First-principles data

thenardite (sodium sulfate), (010) surface, 4.8 Å thick film; DFT-LDA; calculated band gap 4.64 eV
titanium monoselenide, thin (100)-oriented layer, ~10 Å thick; HSE; calculated band gap 0.00 eV
rocksalt barium oxide (110), 9.8 Å thick film; HSE06@PBE; calculated band gap 2.65 eV [expt.: bulk BaO (Fm-3m): band gap 4.2 eV (single crystal)]
YSc2InN4 (space group I4/mmm); HSEsol; calculated band gap 1.57 eV
YInScAlO6 (space group R3); GW (G0W0@PBEsol); calculated band gap 5.04 eV
Sc4InN5 (100) (space group C2/m), 18.4 Å thick film; HSE06+D3(BJ); calculated band gap 0.46 eV
SrCo2Ge2 (101) (space group I4/mmm), 7.5 Å thick film; GGA-PBEsol; calculated band gap 0.00 eV
InAlS3 (space group R32); HSE06@PBE; calculated band gap 2.53 eV
KC (100) (space group Immm), 4.7 Å thick film; PBE+D3(BJ); calculated band gap 2.71 eV
Ta3Nb2VN6 (space group P-6); vdW-DF-cx; calculated band gap 0.00 eV
Zn2SeTe (space group P3m1); HSE06@PBE; calculated band gap 1.47 eV [expt.: ZnSe0.5Te0.5 (alloy, F-43m): band gap 2.12 eV]
LaY2LuO6 (11-20) (space group P3m1), 5.5 Å thick film; HSE06@PBE; calculated band gap 4.06 eV
SrCu2As2 (space group Fmmm); revTPSS; calculated band gap 0.00 eV [expt.: SrCu2As2 (I4/mmm): band gap 0 eV (a metal, no gap)]
Cd4HgTe5 (space group Imm2); r²SCAN; calculated band gap 0.76 eV [expt.: Cd4HgTe5 (alloy, F-43m): band gap 1.05 eV (300 K, optical transmission)]
Ga4Se3S (space group Cm), 2D form, 2-layer-thick film; DFT-LDA; calculated band gap 1.44 eV
HfZr2SnO8 (space group I-4); HSE06@PBE; calculated band gap 5.53 eV
Al2PAs (space group Pmc21); r²SCAN; calculated band gap 2.04 eV
MgGeTi2O6 (space group R3); HSE; calculated band gap 2.72 eV
CuInSe2 (space group Pmn21), (100) surface, 6.2 Å film; HSE; calculated band gap 1.42 eV [expt.: bulk CuInSe2 (chalcopyrite, I-42d): band gap 1.02 eV]
KMgAs (100) (space group P4/nmm), 11.4 Å thick film; HSE06@PBE; calculated band gap 1.42 eV
HfSSe (space group P3m1), 2D form, 2-layer-thick film; HSE06@PBE; calculated band gap 1.48 eV
In3PAsSb (100) (space group Imm2), 4.4 Å thick film; HSE; calculated band gap 1.71 eV
Nb5Sb4 (space group I4/m); GGA-PBE; calculated band gap 0.00 eV [expt.: band gap 0 eV (a metal, no gap)]
SnSiO4 (space group C2); RPBE; calculated band gap 2.58 eV
β-GaSe (space group P63/mmc); DFT-LDA; calculated band gap 0.61 eV [expt.: band gap 2.0 eV]
silicon diselenide (110) (space group I-42d), 8.5 Å thick film; WC; calculated band gap 1.88 eV [expt.: bulk SiSe2 (phase not stated): band gap 2.4 eV]
TiNbC2 (10-10) (space group R-3m), 3.6 Å thick film; GGA-PBEsol; calculated band gap 0.00 eV
wurtzite boron nitride (11-20), 5.1 Å thick film; GGA-PBEsol; calculated band gap 3.84 eV [expt.: bulk BN (phase not stated): band gap 5.9 eV (298 K)]
Ga2BAs3 (space group Cmc21); GGA-PBE; calculated band gap 0.73 eV
PdTiMoSe6 (space group Cm), 2D form, 2-layer-thick film; DFT-LDA; calculated band gap 0.00 eV
Ba2CdAs2 (100) (space group Cmc21), 4.6 Å thick film; GGA-PBE; calculated band gap 1.08 eV
B2 ZrRu (space group Pm-3m), (110) surface, 9.1 Å film; GGA-PBE; calculated band gap 0.00 eV